orthorhombic BN [Fmm2, #42], (010) biaxial strain, ε = +1.5%
functional: DFT (LDA)
average volume per atom: 9 Å^3/atom
expt.: unstrained BN (F-43m): volume = 5.91 Å³/atom (diffraction)

orthorhombic Sc2In3Al3N8 [Cmm2, #35], shear strain of +0.75% between the [100] and [001] directions
functional: DFT (LDA)
calculated band gap Eg: 1.9 eV

tetragonal Sc5InN6 [P4/mmm, #123]
functional: DFT (r2SCAN)
isotropic shear modulus μ (Hill approximation): 151.2 GPa
E_Hill: 363.0 GPa
elastic tensor component C11: 426.8 GPa
elastic tensor component C12: 80.24 GPa
elastic tensor component C13: 111.8 GPa

hexagonal ScKO2 [P6_3/mmc, #194], under an applied pressure of 1.5 GPa
functional: SCAN
average volume per atom: 15 Å^3/atom

orthorhombic GeSiO4 [Cmmm, #65], uniaxial [100] strain of -2%
functional: DFT (PBE)
strain energy per atom: 5.408 meV/atom
uniaxial stress (tension positive): -9.544 GPa

trigonal LuYO3 [P3m1, #156]
functional: DFT (LDA)
direction-averaged hole mass mh (harmonic mean): 0.805 m_0
isotropic shear modulus μ (Hill approximation): 57.89 GPa
E_Hill: 156.2 GPa
elastic tensor component C11: 293.0 GPa
elastic tensor component C12: 173.7 GPa

orthorhombic SnWO5 [Pmn2_1, #31]
functional: PET-OMAD-S (machine-learned potential)
average volume per atom: 14 Å^3/atom

trigonal GaAlNAs [P3m1, #156]
functional: DFT (PBE)
DOS within ~0.4 eV of EF: 0.108 states/eV per atom

YMn2GeC [Cmcm], no spin
functional: DFT (PBEsol)
length of lattice vector a: 3.861 Å
length of lattice vector b: 10.38 Å
unit-cell edge length c: 6.748 Å
density ρ: 6.964 g/cc
average nearest-neighbor distance: 2.077 Å

MnFeCo6 [P4/mmm]
functional: DFT (PBE)
average volume per atom: 11 Å^3/atom

rhombohedral Li2Ca4ZnCd [R-3m, #166], (0001) biaxial strain, ε = -3%
functional: DFT (PBEsol)
strain perpendicular to the (0001) plane: 1.953 %

tetragonal Sc2CuS4 [I4/mmm, #139]
functional: DFT (PBEsol)
average volume per atom: 18 Å^3/atom